With r2SCAN+rVV10, we obtain for Sc2Fe2Ge3 (Cmcm) (remark: doubtful: it includes the strain energy of another functional's geometry) an enthalpy of formation of -0.51 eV atom⁻¹.
With MGGAC, we obtain for RuCu8 (I4/mmm) a density of states within about 0.2 eV of the Fermi energy of 0.621 states/eV per atom.
Calculations on La2Y2In2O (I4/mmm) with MACE-MPA-0 (machine-learned potential) yield an incompressibility of 53 GPa.
With MACE-MPA-0 (machine-learned potential), we obtain for CoPtRu6Si8 (Pm) an enthalpy of formation of -0.61 eV atom⁻¹.
Calculations on B2PAs (R3m) with GW (G₀W₀@PBEsol) yield a calculated energy gap of 1.71 eV.
With SevenNet-l3i5 (machine-learned potential), we obtain for YTiCl6 (Fm-3m) an incompressibility of 39 GPa.
Calculations on Ca2AgPd3Al4 (P-4m2) with DFT (r2SCAN) yield a density of states within about 0.2 eV of the Fermi energy of 0.520 states/eV per atom.
With DFT-PBEsol, we obtain for Ga2Sc3N5 (C2/m) (under biaxial strain of +3% in the (010) plane, other dimensions fixed) a directional harmonic mean hole mass ⟨1/m_h*⟩⁻¹ of 0.445 m₀ and a direction-averaged in-plane stress σ_ip (positive for tension) of 12.73 GPa.
Calculations on YNi4Cd (F-43m) with PBEsol+DMFT yield a largest screened d-shell local moment in the paramagnetic phase of 0.113 μB, an instantaneous d-shell moment (maximum over sites) of 0.997 μB and a mass enhancement m*/m of 1.625.
Calculations on Zn2SbNi3O8 (R-3m) with DFT-PBEsol (remark: not the ground state) yield a mean atomic volume of 10.6 Å³/atom.
With DFT (r2SCAN), we obtain for Tl2Te (P-3m1) (biaxially strained by +4.5% in the (0001) plane) a mean atomic volume of 37.1 Å³/atom. In experiments on unstrained Tl2Te (C2/c), the volume is 32.68 Å³/atom (293 K, diffraction).
Calculations on Hf2ZrSiSe8 (P-42m) with DFT (LDA) yield a mean atomic volume of 21.7 Å³/atom.
With DFT-PBEsol, we obtain for RhRu7 (P-6m2) (P = 10 GPa) a mean atomic volume of 14.1 Å³/atom.
With MS-B86bl, we obtain for Ga2In4AsSb5 (Pmm2) a calculated energy gap of 0.00 eV.
With hybrid DFT (HSE06), we obtain for Sb2S2Se (Immm) (remark: doubtful: it includes the strain energy of another functional's geometry) an enthalpy of formation of -0.14 eV atom⁻¹.
Calculations on LaAu (Pnma) with DFT (r2SCAN) yield an incompressibility of 72 GPa.